Simulation summary

When the anti-K2NiF4-type Ca4OP2 (100) surface (8.9 Å thick film) is calculated with DFT-HSE06, the theoretical minimum direct energy gap is 1.326 eV.

We ran DFT-PBEsol on the tetragonal ordered NaBr0.5Cl0.5 (110) surface (P4/mmm, tetragonal) (14.4 Å thick film) and found that its theoretical minimum direct energy gap is 4.577 eV.

As measured, bulk AgInS2 (Pna21) has a band gap of 1.98 eV (300 K, polarized electroreflectance). We ran WC on the orthorhombic silver indium sulfide (010) surface (4.1 Å thick film) and found that its theoretical minimum direct energy gap is 2.216 eV.

When monoclinic ordered Sn0.5Ge0.5Te (Cm, monoclinic) is calculated with DFT (LDA), the theoretical minimum direct energy gap is 0.188 eV.

Measurements on BiSI (Pnma) find a smallest direct gap of 1.63 eV (room-temperature photoluminescence peak). We ran HSE06@PBE on orthorhombic bismuth sulfoiodide (Pnma, orthorhombic) and found that its theoretical minimum direct energy gap is 2.628 eV.

Measurements on GeS (Pnma) find a smallest direct gap of 1.6 eV (single crystal, room-temperature absorption). When orthorhombic GeS (Pnma) is calculated with HSE06@PBE, the theoretical minimum direct energy gap is 1.799 eV.

We ran DFT-PBE on rhombohedral STeW (R3m, rhombohedral) and found that its theoretical minimum direct energy gap is 1.655 eV.

We ran DFT (LDA) on the orthorhombic ordered Hf0.5Zr0.5O2 (100) surface (Cmmm, orthorhombic) (10.3 Å thick film) and found that its theoretical minimum direct energy gap is 2.545 eV.